[DFT-HSE06] (110)-oriented Cd2OSe surface (Cmc2_1), film 7.2 angstroms in thickness (remark: doubtful: the cells may differ in a second way, such as a distortion that only some of them made, so their differences needn't come from the stated change): calculated bandgap energy = 2.17 eV
[DFT-HSE06] Sn2TiO4 (P42/mbc), P substituting for Sn, 1 in 8 (remark: doubtful: the cells may be in different spin or electronic states, so their differences needn't come from the stated change): calculated largest energy gap near the Fermi level = 0.503 eV, total magnetization of the cell = 0.000 μ_B, max. atomic spin moment ms = 0.227 μ_B [measured: Sn2TiO4 (P42/mbc): optical gap = 1.5 eV (roughly, the onset of the photovoltage, at an unstated temperature, by surface photovoltage spectroscopy, on a powder)]
[EAM (force field)] (010)-oriented Au3Ag4 surface (Immm), film 8.2 angstroms in thickness: specific surface energy = 1.00 J m-2
[DFT-PBEsol] (100)-oriented GdCoSi3 surface (I4mm), film 8.1 angstroms in thickness: work function = 4.22 eV
[DFT-HSE06] BaO (P42/mnm), La substituting for Ba, 1 in 16: calculated largest energy gap near the Fermi level = 2.597 eV, calculated energy of the lowest unoccupied state relative to the highest occupied state = 0.000 eV [measured: undoped BaO (Fm-3m): band gap = 4.2 eV (single crystal)]
[DFT-r2SCAN] 4H-SiC (P63mc), S substituting for C (site 1 of 2), 1 in 16: energy of substitution = 2.94 eV
[r²SCAN+rVV10] rocksaline MgMoN2, Te substituting for Mo, 1 out of 8: calculated energy of the lowest unoccupied state relative to the highest occupied state = 0.107 eV
[HISS] (110)-oriented Sr3BeN2O surface (P4/mmm), film 10.6 angstroms in thickness: EA = 1.37 eV
[DFT-r2SCAN] HfScAs (Pmm2) (remark: doubtful: two programs disagree under PBEsol): 589 nm extinction coefficient = 2.491
[rev-vdW-DF2] InSiTe3 (P-31m), atomically thin sheet, number of layers: 3: calculated minimum direct band gap = 0.438 eV
[SevenNet-l3i5 (machine-learned potential)] YCo2Zn (R3m): elastic stiffness constant C44 = 26.58 GPa, νH = 0.364, longitudinal sound speed in the polycrystalline material = 4.749 km/s, transverse acoustic velocity vT in polycrystalline form = 2.197 km/s, elastic-constant Debye temperature TD = 287.2 K
[DFT-r2SCAN] Ag2In2Sn (P4/mbm) (remark: doubtful): density of states within about 0.2 eV of the Fermi energy = 0.427 states/eV per atom
[r²SCAN+rVV10] Ba3CaRh2O9 (P-3m1): density of states within about 0.4 eV of the Fermi energy = 0.306 states/eV per atom, spin polarization around the Fermi energy = -83.94 %, max. atomic spin moment ms = 0.985 μ_B
[DFT-PBEsol] (100)-oriented LaCu2GaSn surface (P4/nmm), film 10.9 angstroms in thickness: density of states within about 0.2 eV of the Fermi energy = 0.631 states/eV per atom
[DFT-HSE06] (010)-oriented K2SrCd2O4 surface (C2/m), film 5.6 angstroms in thickness: calculated bandgap energy = 2.70 eV
[DFT-HSE06] Cu2ZnAlSe4 (I-42m): density of states within about 0.4 eV of the Fermi energy = 0.415 states/eV per atom
[DFT-PBEsol] (100)-oriented SrTiNiAs2 surface (I-4m2), film 3.9 angstroms in thickness: EA = 3.46 eV
[DFT (LDA)] (110)-oriented TiAu2Zn2 surface (Cmcm), film 8.2 angstroms in thickness (remark: doubtful: it includes the strain energy of another functional's geometry): specific surface energy = 1.62 J m-2
[DFT-PBEsol] (010)-oriented V2Se3 surface (P2_1/m), film 11.4 angstroms in thickness: specific surface energy = 0.92 J m-2
[DFT-PBEsol] CuAlCl4 (Pna21), Te substituting for Cl (site 1 of 4), 1 in 16: total magnetization of the cell = 1.001 μ_B, max. atomic spin moment ms = 0.347 μ_B
[r²SCAN-L] ordered W0.5Mo0.5S0.5Se1.5, neutral Se vacancy (site 2 of 3) in a sheet, 36-site supercell: calculated largest energy gap near the Fermi level = 1.115 eV, calculated energy of the lowest unoccupied state relative to the highest occupied state = 1.115 eV
[r²SCAN+D3(BJ)-ATM] Au6CuAl2 (Fmmm): density of states within about 0.2 eV of the Fermi energy = 0.269 states/eV per atom
[r²SCAN0] Rb3LaCl6 (R-3), Ba substituting for La, 1 out of 4: calculated largest energy gap near the Fermi level = 6.492 eV, calculated energy of the lowest unoccupied state relative to the highest occupied state = 0.868 eV, total magnetization of the cell = 1 μ_B, max. atomic spin moment ms = 0.147 μ_B
[PBEsol+U+D4] NpSeO5 (P2_1/m), atomically thin sheet, 1-layer: max. atomic spin moment ms = 0.816 μ_B